Calculated properties

compound & space group & system & method & remark & result & experiment \\
\hline
Janus PtSSe & #156 & - & PBEsol & doubtful & near-Fermi-level density of states (DOS, window half-width ≈ 0.2 eV) 0.167 states/eV per atom & - \\
RhPt(10-10) surface & #166 & 3.9 Å film & PBE & - & surface energy per unit area 2.18 J/m2 & - \\
BiSbTe$_3$ & #12 & two-dimensional structure, 2 layers & LDA & - & conduction band minimum below the vacuum level 4.69 eV & - \\
SiO$_2$ (silica) & #1 & Al at the Si position ($\mathrm{Al_{Si}}$) (site 1 of 4), 1 in 8 & PBEsol & - & cell length a 4.948 Å; length of lattice vector b 7.156 Å; cell length c 7.166 Å; avg. dopant–NN distance (4 neighbors) 1.744 Å; relative change in volume per atom 2.311 % & - \\
La4CrWO12 & Amm2 & - & PBEsol & doubtful & harmonic average of the effective mass of holes over crystal directions 2.185 m_0 & - \\
BiSbSTe$_2$ & #160 & two-dimensional structure, 3 layers & PBEsol+D3(BJ) & doubtful & ionisation energy 4.76 eV & - \\
ordered Mg$_{0.75}$Cd$_{0.25}$ & - & (111)-oriented slab, about 8 Å thick, with Bi for the outermost Cd & LDA & - & calculated band-gap energy 0.00 eV & - \\
Co$_2$Ag & #164 & - & PBE & - & near-Fermi-level density of states (DOS, window half-width ≈ 0.4 eV) 0.877 states/eV per atom; spin polarization near E$_F$ -64.56 %; highest spin moment of any atom 1.745 μB & - \\
chalcopyrite cadmium germanium arsenide(110) surface & - & 8.4 Å film & PBEsol & - & calculated direct band gap 0.806 eV & bulk CdGeAs2 (chalcopyrite, I-42d): band gap = 0.54 eV \\
GaAlSb2 & Cm & neutral Ga vacancy (site 1 of 3), 36-atom cell, from the pure elements & PET-MAD-S 1.6 (machine-learned potential) & - & E$_{form}$ 2.62 eV & - \\
ordered Mg$_{0.5}$Zn$_{0.5}$O & #26 & neutral vacant Mg site ($\mathrm{Va_{Mg}}$), 32-atom cell, from the pure elements & PET-OMat-S (machine-learned potential) & - & E$_{form}$ 8.03 eV & - \\
Mg$_2$ZnO$_3$ & #164 & neutral vacant O site ($\mathrm{Va_{O}}$) (site 3 of 4), 48-atom cell, from the pure elements & PBE+D3 & doubtful: it includes the strain energy of another functional's geometry & E$_{form}$ 7.23 eV & - \\
Ge$_9$SnSi$_2$ & #8 & - & PBEsol & - & average volume per atom 23.2 Å3/atom & - \\
CdTe (cadmium telluride) & #156 & Bi at the Te position ($\mathrm{Bi_{Te}}$), 1 in 18 & PBEsol & - & substitutional energy 1.85 eV & - \\
LiBiCl$_4$ & #12 & - & PBE+D3(BJ) & - & cell length a 11.96 Å; length of lattice vector b 3.926 Å; cell length c 6.639 Å; mass density 3.867 g/cm3; average nearest-neighbor distance ⟨d$_{NN}$⟩ 2.629 Å; angle β between the conventional lattice vectors a and c 99.67 deg & - \\
ZrSe$_3$ (zirconium triselenide) & #11 & two-dimensional structure, 2 layers & optB86b-vdW & - & WF 5.28 eV & - \\
emplectite CuBiS$_2$ & - & - & PBEsol & - & average volume per atom 21.3 Å3/atom & volume = 21.85 Å³/atom (diffraction) \\
InGaZnO$_4$ (IGZO) & #160 & neutral vacant O site ($\mathrm{Va_{O}}$) (next to 3 In and 1 Zn), 28-atom cell, from the pure elements & MACE-MPA-0 (machine-learned potential) & - & E$_{form}$ 4.59 eV & - \\
HfZrSSe3 & P3m1 & Bi substituting for Se (site 1 of 3), 1 in 12 & r2SCAN+rVV10 & doubtful & total spin magnetic moment of the cell 0.103 μB; highest spin moment of any atom 0.046 μB & - \\
WAlN$_2$(11-20) surface & #156 & 5.9 Å film & PET-OMat-S (machine-learned potential) & - & surface energy per unit area 1.56 J/m2 & - \\
TiSn$_2$S$_6$ & #12 & two-dimensional structure, 1 layer & PBE+D3(BJ) & - & calculated direct band gap 0.939 eV & - \\
anti-rutile dititanium nitride & - & neutral vacant N site ($\mathrm{Va_{N}}$), 24-atom cell, Ti-rich & r2SCAN & - & E$_{form}$ 0.18 eV & - \\
M'-YTaO4 & P2/c & neutral Y vacancy, 24-atom cell & PBE & - & total spin magnetic moment of the cell 3 μB; highest spin moment of any atom 0.441 μB & - \\
TaNb3Mo2 & P-3m1 & - & PBE & doubtful: it includes the strain energy of another functional's geometry & formation energy per atom -0.06 eV/atom & - \\